Simulation summary

With mBJ, we obtain for ordered Ga0.75Al0.25Sb in Pmm2 a harmonic average of the effective mass of holes over crystal directions of 0.184 m₀.

Calculations on TiMo3Se4Te4 in Pm (biaxial ε_∥ = -1.2%, (001) plane) with rev-vdW-DF2 yield a longest Ti bond length in the first coordination shell of 2.772 Å and a (001) out-of-plane strain of 1.043 %.

Experimentally, HgTe (F-43m) has a bulk modulus of 47.5 GPa (zincblende, low-temperature limit). With r2SCAN meta-GGA, we obtain for HgTe in F-43m a bulk modulus of 40 GPa.

Calculations on TaNbCN in P3m1 (at 5 gigapascals) with PW91 yield a volume of 10.8 Å^3/atom.

Calculations on NbMo in Imma with PET-MAD-S 1.6 (machine-learned potential) yield a volume of 16.9 Å^3/atom.

With optB88-vdW, we obtain for NbWSe2Te2 in P3m1 a bulk modulus of 40 GPa.

With DFT (PBE), we obtain for ordered CdSe0.5Te0.5 in P-4m2 a c33 of 50.38 GPa, a c44 of 19.03 GPa, a Poisson's ratio (Hill) of 0.343, an aggregate compressional wave velocity V_P of 3.272 km/s, a polycrystalline transverse sound velocity of 1.601 km/s and a θ_D from elastic constants of 166.8 K.

Calculations on GeTiO3 in Amm2 (at 16 GPa) with MACE-MPA-0 (machine-learned potential) yield a volume of 11.1 Å^3/atom.

With DFT-LDA, we obtain for Ti2ZrVSi4 in Pmmm (lattice fixed to that of Ti2TaVSi4) a density of electronic states g(E) within roughly 0.2 eV on either side of the Fermi level of 0.562 states/eV per atom.

With HSEsol, we obtain for Mn5O8 in C2/m a net spin moment of 0.08 μ_B/atom.

Calculations on CoPt2Ni9 in P4/mmm with DFT (PBEsol) yield a net spin moment of 0.67 μ_B/atom.

With DFT (PBE), we obtain for ordered PbS0.5Se0.5 in R-3m (under uniaxial strain of -1% in the [1-100] direction) a minimum optical phonon frequency ω_min at the Γ point (imaginary modes negative) of 33.42 cm-1.

Calculations on InGaAl2Se6 in R3 (+1% uniaxial strain along [11-20]) with GW (G₀W₀@PBEsol) (remark: doubtful: the step to a band edge, which was taken from another method's bands, may not hold here) yield a calculated direct gap E_g,dir of 0.950 eV.

When Pd (Fm-3m) is measured, the shear modulus is 43 GPa (polycrystal, 298 K, coarse-grained, ultrasonic), the Young's modulus is 123 GPa (polycrystal, conventional grain size), the C11 is 221 GPa (fcc, single crystal), the C12 is 176.1 GPa (0 K, low-temperature limit) and the C44 is 71.7 GPa (at room temperature, on a single crystal). With EAM (force field), we obtain for Pd a shear modulus (VRH average) of 49.35 GPa, an E_VRH of 136.5 GPa, a c11 of 232.7 GPa, a c12 of 175.7 GPa and a c44 of 71.24 GPa.

With DFT (PBEsol), we obtain for K3Ta2NbO9 in P4/mmm (+2% biaxial strain in the (110) plane) a (110) out-of-plane strain of -1.302 %.

Calculations on Zn3S2Se in I-4m2 with DFT (PBEsol) yield a calculated E_g of 1.70 eV.